Computed values

r²SCAN run on Ag5In2 (P-1) finished: heat of formation = -0.03 eV atom⁻¹
HSEsol run on CdLaCuAsP (Cm), on the lattice of MgLaCuAsP finished: calculated band-gap energy = 0.58 eV
EAM (force field) run on Co2NiPt2 (Imm2), -0.75% (001) biaxial strain finished: average volume per atom = 12.4 Å^3/atom
HSE run on AuCuInNi (P4_222) (remark: doubtful: it includes the strain energy of another functional's geometry) finished: configurational energy (F-43m ordering taken as zero) = -1.309 meV per atom
GGA-PBEsol run on ZrMnPt2 (P4/mmm) (remark: without LO-TO splitting) finished: highest Γ-point phonon frequency = 233 cm⁻¹
HSE run on X2-O5SiY2 (C2/c), -1% (001) biaxial strain finished: calculated smallest valence-to-conduction band gap at the same k-point = 6.580 eV; vs measured: unstrained O5SiY2 (C2/c): optical gap 6.69 eV (8 K)
r²SCAN run on Ti3MoN4 (R-3m), +2% biaxial strain in the (0001) plane finished: lattice constant a = 3.055 Å, c-axis lattice parameter = 29.32 Å, ρ_calc = 6.216 g cm⁻³, average nearest-neighbour interatomic distance = 2.132 Å, shortest Ti nearest-neighbour distance = 2.115 Å, longest center-to-vertex distance in the Ti coordination polyhedron = 2.145 Å
PET-OMat-S (machine-learned potential) run on BSiPN4 (R3) finished: Hill shear modulus = 94.36 GPa, Hill-averaged Young's modulus = 245.5 GPa, second-order elastic constant C11 = 439.6 GPa, second-order elastic constant C12 = 112.1 GPa, second-order elastic constant C13 = 100.4 GPa, second-order elastic constant C33 = 355.0 GPa